Within LAK, Cl₂CrF₆V (space group Fm3̄m) is found to have a density of states within about 0.2 eV of the Fermi energy of 1.249 states/eV per atom, a spin polarization near the Fermi level of 99.99 % and a largest local magnetic moment (spin contribution) of 2.429 μB. Within SCAN, GeO₈SiZr₂ (space group Imm2) (remark: doubtful: it includes the strain energy of another functional's geometry) is found to have an energy per atom referenced to the Cmm2-ordered phase with 60% unlike pairs of 4.420 meV atom⁻¹. MgZnO2 (space group C2/m) was studied in GGA-PBEsol (remark: without LO-TO splitting), where its ω_max(Γ) equals 569 cm-1. Experiment gives InF3 (R-3c) a band gap of 8.2 eV. InF3 (space group Fm-3m) was studied in MS2, where its calculated minimum vertical band gap equals 1.873 eV. Within PET-MAD-S 1.6 (machine-learned potential), ordered Zr₀.₅Ti₀.₅Ge (space group Amm2) (biaxial ε∥ = +1%, (001) plane) is found to have an E_strained − E_unstrained of 2.487 meV atom⁻¹ and an avg. in-plane stress (+ = tension) of 2.244 GPa. Within HSE06, Co₃F₈Li₄O (space group Cm) (biaxial ε∥ = +2%, (100) plane) is found to have a calculated band gap of 3.8 eV. Within PBEsol+SOC, PdIrGe (space group P63/mmc) is found to have a density of states within about 0.2 eV of the Fermi energy of 0.559 states/eV per atom. A sheet of InSb3Se3Te3 was studied in rVV10 (remark: doubtful), where its ionization energy equals 5.4 eV. CoNi7Al8 (space group Pmmm) was studied in GGA-PBEsol, where its density of states within about 0.4 eV of the Fermi energy equals 0.477 states/eV per atom, its spin polarization near the Fermi level equals -2.06 % and its largest local magnetic moment (spin contribution) equals 0.397 μB. Within HSE06@PBE, Al₄MgO₈Zn (space group F4̄3m) ((001) in-plane biaxial strain of +3.6%, no out-of-plane cell relaxation) is found to have a calculated minimum vertical band gap of 5.481 eV. As measured, W0.5Mo0.5Se2 (monolayer, P63/mmc) has an optical gap of 1.65 eV (monolayer, 12 K, photoluminescence). Within HSE06@PBE, ordered W₀.₅Mo₀.₅Se₂ (space group Pmma) (biaxial ε∥ = +1%, (100) plane) is found to have a calculated band gap of 1.2 eV. h-BN (+1% strain applied along the [112̄0] axis) was studied in GFN1-xTB (tight binding), where its lowest zone-center optical phonon frequency (negative if imaginary) equals 18.42 cm-1. Experiment gives As2Ta (C2/m) a highest zone-centre phonon of 286 cm⁻¹ (by Raman scattering, on a single crystal). Within GGA-PBE, As₂Ta (space group P6₂22) (remark: without LO-TO splitting) is found to have an ω_max(Γ) of 206 cm-1. SnCdTe2 (space group P-6m2) (at 4 GPa) was studied in revPBE, where its density of states within about 0.2 eV of the Fermi energy equals 0.448 states/eV per atom. Within r2SCAN+D3(BJ), PtSe₂Te₂V (space group Pm) (remark: doubtful) is found to have a density of states within about 0.2 eV of the Fermi energy of 0.205 states/eV per atom and a spin polarization near the Fermi level of 46.42 %. Au₂CdS₄Si (space group I4̄2m) (under 4 GPa) was studied in r²SCAN, where its electron effective mass m* equals 0.13 m_e. CdPbTe₂ (space group C2/m) (biaxial ε∥ = -1.5%, (001) plane) was studied in GGA-PBE, where its E_strained − E_unstrained equals 3.526 meV atom⁻¹ and its avg. in-plane stress (+ = tension) equals -1.155 GPa. Within GFN1-xTB (tight binding), GaAl2BP4 (space group Pm) (+2% biaxial strain in the (001) plane) is found to have a mean atomic volume of 20 A^3/atom. F₅SrV (space group C2/c) was studied in r²SCAN, where its magnetic moment equals 0.0 μB per atom. Within GGA-PBE, CrMoO₈Sr₂ (space group I4̄m2) (remark: doubtful) is found to have a calculated band gap of 2.8 eV. Within PW91, a freestanding sheet of MgO₆Sn₅ is found to have a calculated band gap of 2.8 eV. Within r²SCAN, Hf₂O₈TiV (space group Cm) (-2.25% strain applied along the [001] axis) is found to have a unit-cell parameter a of 12.67 angstrom, a unit-cell edge length b of 3.872 angstrom, a unit-cell edge length c of 6.585 angstrom, a density of 6.226 g/cm³, an average nearest-neighbour interatomic distance of 1.887 angstrom and a d_min(O–first shell) of 1.666 angstrom. ordered W₀.₅Mo₀.₅ (space group R3̄m) was studied in TPSS, where its density of states within about 0.2 eV of the Fermi energy equals 0.749 states/eV per atom and its average vF equals 6.878 10⁵ m/s. As measured, unstrained PtFe (P4/mmm) has a net moment of 1.7 μB/atom. L10 PtFe (space group P4/mmm) (-4.5% biaxial strain in the (110) plane, other dimensions held) was studied in GGA-PBEsol (remark: not the ground state), where its magnetic moment equals 0.0 μB per atom.